{"compound": "In4AlP3As2", "space_group": "R3m", "system": "-2.4% biaxial strain in the (0001) plane", "method": "GFN1-xTB (tight binding)", "volume per atom [A^3/atom]": 24.8}
{"compound": "Sn3S5Se", "space_group": "P3m1, #156", "system": "+0.75% biaxial strain in the (0001) plane", "method": "PET-MAD-S 1.6+D3(BJ) (machine-learned potential)", "volume per atom [A^3/atom]": 23.6}
{"compound": "Mo6Co7 μ phase", "system": "-0.8% biaxial strain in the (0001) plane", "method": "EAM (force field)", "volume per atom [A^3/atom]": 13.5, "lab value": "unstrained Mo6Co7 (R-3m): volume = 12.90 Å³/atom (diffraction)"}
{"compound": "SnPb2S3", "space_group": "I4/mmm, #139", "method": "PET-MAD-S 1.6 (machine-learned potential)", "volume per atom [A^3/atom]": 26.1}
{"compound": "CdIn2GeO6", "space_group": "P-6m2", "method": "SevenNet-l3i5 (machine-learned potential)", "volume per atom [A^3/atom]": 13.6}
{"compound": "BeAu2", "space_group": "I4/mmm", "method": "LDA", "volume per atom [A^3/atom]": 13.8}
{"compound": "FePdAgIn", "space_group": "F-43m, #216", "system": "at 4 GPa", "method": "PET-OMat-S (machine-learned potential)", "volume per atom [A^3/atom]": 16.2}
{"compound": "CdSe", "space_group": "Fm-3m, #225", "method": "PBEsol", "volume per atom [A^3/atom]": 22.2, "lab value": "CdSe (P63mc): volume = 28.05 Å³/atom (diffraction)"}
{"compound": "Hf2ZrTiO8", "space_group": "I-42m, #121", "system": "+0.8% uniaxial strain along [100]", "method": "PBE", "volume per atom [A^3/atom]": 11.2}
{"compound": "TiNbCu3", "space_group": "I4mm, #107", "system": "+1% biaxial strain in the (001) plane", "method": "PBEsol", "volume per atom [A^3/atom]": 13.7}
{"compound": "cubic Cs3Sb", "space_group": "Fm-3m, #225", "system": "-2% uniaxial strain along [110]", "method": "PBE", "volume per atom [A^3/atom]": 50.4}
{"compound": "Ti2Al3C4", "space_group": "P6_3/mmc, #194", "method": "PBEsol", "volume per atom [A^3/atom]": 10.6}
{"compound": "trigonal Te", "space_group": "P3121", "method": "PBE", "volume per atom [A^3/atom]": 34.6, "lab value": "volume = 33.94 Å³/atom (diffraction)"}
{"compound": "L12 Ag3Au", "method": "PBEsol", "volume per atom [A^3/atom]": 16.7}
{"compound": "WMoO6", "space_group": "P4mm, #99", "system": "-0.75% biaxial strain in the (001) plane", "method": "PBE", "volume per atom [A^3/atom]": 14.4}
{"compound": "AlNbAs2Cl2", "space_group": "P2/m, #10", "system": "at 2 GPa", "method": "r²SCAN+D3(BJ)", "volume per atom [A^3/atom]": 19.7}
{"compound": "Sn3GeO8", "space_group": "P2/m, #10", "method": "rigid-ion Morse (force field)", "volume per atom [A^3/atom]": 11.3}
{"compound": "HfNb3N4", "space_group": "R-3m", "method": "PET-OMAD-S (machine-learned potential)", "volume per atom [A^3/atom]": 10.7}
{"compound": "LaRh3", "space_group": "R-3m, #166", "system": "at 12 GPa", "method": "RPBE", "volume per atom [A^3/atom]": 17.5, "lab value": "LaRh3 (R-3m) at ambient pressure: volume = 18.06 Å³/atom (diffraction)"}
{"compound": "Cu2InAlSe4", "space_group": "I-4, #82", "system": "-1.5% uniaxial strain along [100]", "method": "PET-OMat-S (machine-learned potential)", "volume per atom [A^3/atom]": 23.6}
{"compound": "Hf3ZrO8", "space_group": "Pmm2, #25", "method": "r²SCAN+rVV10", "volume per atom [A^3/atom]": 11.0}
{"compound": "Nb5N6", "space_group": "P6_3/mcm, #193", "system": "+3.6% uniaxial strain along [11-20]", "method": "PET-OMAD-S (machine-learned potential)", "volume per atom [A^3/atom]": 11.1, "lab value": "unstrained Nb5N6 (P63/mcm): volume = 11.02 Å³/atom (diffraction)"}
{"compound": "NdZn2Si2", "space_group": "I4/mmm, #139", "system": "at 2 GPa", "method": "PBEsol", "volume per atom [A^3/atom]": 16.9}
{"compound": "Cu2AsCl", "space_group": "P3m1, #156", "method": "PBEsol", "volume per atom [A^3/atom]": 17.7}
{"compound": "BaMnSb2", "space_group": "I4/mmm, #139", "system": "+2.4% biaxial strain in the (100) plane", "method": "CHGNet 0.3.0 (machine-learned potential)", "volume per atom [A^3/atom]": 31.4, "lab value": "unstrained BaMnSb2 (I4/mmm): volume = 31.22 Å³/atom (diffraction)"}
{"compound": "WC-type NbN", "system": "-0.75% biaxial strain in the (11-20) plane", "method": "SevenNet-l3i5 (machine-learned potential)", "volume per atom [A^3/atom]": 11.0, "lab value": "unstrained NbN (P-6m2): volume = 10.44 Å³/atom (diffraction)"}
{"compound": "VIr2NbO8", "space_group": "Imm2, #44", "method": "PBEsol", "volume per atom [A^3/atom]": 10.7}
{"compound": "PbSi5C6", "space_group": "P3m1, #156", "system": "-1.6% biaxial strain in the (10-10) plane", "method": "GFN1-xTB (tight binding)", "volume per atom [A^3/atom]": 11.9}
{"compound": "ZrGeO4", "space_group": "P-421m", "method": "MACE-MPA-0+D3(BJ) (machine-learned potential)", "volume per atom [A^3/atom]": 11.3, "lab value": "ZrGeO4 (I41/a): volume = 10.41 Å³/atom (diffraction)"}
{"compound": "Ni2AsSb", "space_group": "P-6m2", "system": "at 2 GPa", "method": "PBEsol+SOC", "volume per atom [A^3/atom]": 15.2}
{"compound": "MnCo4Ni3", "space_group": "P-4m2, #115", "system": "-1.6% biaxial strain in the (100) plane", "method": "PBEsol", "volume per atom [A^3/atom]": 10.4}
{"compound": "AlB2As3", "space_group": "P-6m2, #187", "method": "PBE+D3(BJ)", "volume per atom [A^3/atom]": 17.5}